First-principles data

triclinic ZrN2O5 [P-1] by r2SCAN+rVV10 -> volume 12.7 Å³/atom
monoclinic AlLuO2F2 [C2/c] by r2SCAN meta-GGA -> volume 10.8 Å³/atom
monoclinic Al3ScO6 [Cc] by r2SCAN meta-GGA -> volume 10.0 Å³/atom
CaFeRuO4 [Pnma] by r2SCAN+U -> volume 12.8 Å³/atom
orthorhombic MnO [Pca2_1] by HSE06 hybrid DFT -> volume 13.6 Å³/atom [lab value: MnO (Fm-3m): volume 10.98 Å³/atom (diffraction)]
hexagonal Fe8Mn3Nd3B4 [P6/mmm] by r2SCAN meta-GGA -> volume 13.4 Å³/atom
AlCO4 [P-3] by r2SCAN+rVV10 -> volume 14.8 Å³/atom
monoclinic MoYSbO7 [P2_1/c] by r2SCAN+rVV10 -> volume 12.5 Å³/atom
NaTbO2 [R-3m] by r2SCAN meta-GGA -> volume 14.0 Å³/atom
Na3Os5Pb2 [P-3m1] by r2SCAN meta-GGA -> volume 21.4 Å³/atom
alpha-NaAlO2 [R-3m] by r2SCAN+U -> volume 9.4 Å³/atom
tetragonal Pd2CoZr [P4_2/mmc] by r2SCAN meta-GGA -> volume 15.6 Å³/atom
cubic MgTe [Pm-3n] by r2SCAN+rVV10 -> volume 41.4 Å³/atom [lab value: MgTe (P63mc): volume 33.00 Å³/atom (diffraction)]
hexagonal GaSc2N3 [P6_3mc] by r2SCAN meta-GGA -> volume 11.7 Å³/atom
hexagonal WN2 [P-6m2] by DFT (PBEsol) -> volume 9.4 Å³/atom [lab value: WN2 (R-3m): volume 13.18 Å³/atom (diffraction)]
monoclinic W9C [C2/m] by r2SCAN meta-GGA -> volume 14.8 Å³/atom